Simulation summary

When LaRh [Fm-3m] is calculated with DFT-PBE, the atomic volume is 25.1 Å^3/atom.
We ran r2SCAN+rVV10 on Tl3SbO3 [P21/c] and found that its atomic volume is 23.0 Å^3/atom.
When GdCu<sub>2</sub> [P6/mmm] is calculated with DFT-r2SCAN, the atomic volume is 18.5 Å^3/atom.
When ScRh<sub>6</sub>P<sub>4</sub> [P-6] is calculated with DFT-r2SCAN, the atomic volume is 14.0 Å^3/atom.
We ran DFT-r2SCAN on ScWO4F [C2/c] and found that its atomic volume is 16.0 Å^3/atom.
When SrLuPt<sub>2</sub> [Pm-3m] is calculated with DFT-r2SCAN, the atomic volume is 22.1 Å^3/atom.
When Rb3Sr2Al10Ge2 [I4/mmm] is calculated with r2SCAN+rVV10, the atomic volume is 29.2 Å^3/atom.
We ran r2SCAN+rVV10 on RhH2 [Fm-3m] and found that its atomic volume is 6.7 Å^3/atom.
When CuZnF3 [R-3c] is calculated with DFT-r2SCAN, the atomic volume is 11.4 Å^3/atom.
We ran r2SCAN+rVV10 on CsInZr<sub>2</sub>O<sub>6</sub> [P-1] and found that its atomic volume is 17.0 Å^3/atom.
When In6WO12 (R-3) is measured, the volume is 12.19 Å³/atom (diffraction). We ran DFT-r2SCAN on In6WO12 [R-3] and found that its atomic volume is 12.3 Å^3/atom.
We ran DFT-r2SCAN on Cu<sub>2</sub>ScGeS<sub>4</sub> [Cm] and found that its atomic volume is 18.1 Å^3/atom.
When Cu<sub>2</sub>MgGeO<sub>4</sub> [C2/c] is calculated with DFT-r2SCAN, the atomic volume is 10.8 Å^3/atom.
When LaIrSn [P-62m] is calculated with DFT-PBE, the atomic volume is 23.4 Å^3/atom.
Experiment gives CoSbS (Pmn21) a volume of 17.15 Å³/atom (diffraction). When cobalt antimony sulfide [P2<sub>1</sub>/c] is calculated with r2SCAN+rVV10, the atomic volume is 16.8 Å^3/atom.
When CdGaI<sub>3</sub> [P-31m] is calculated with r2SCAN+rVV10, the atomic volume is 43.9 Å^3/atom.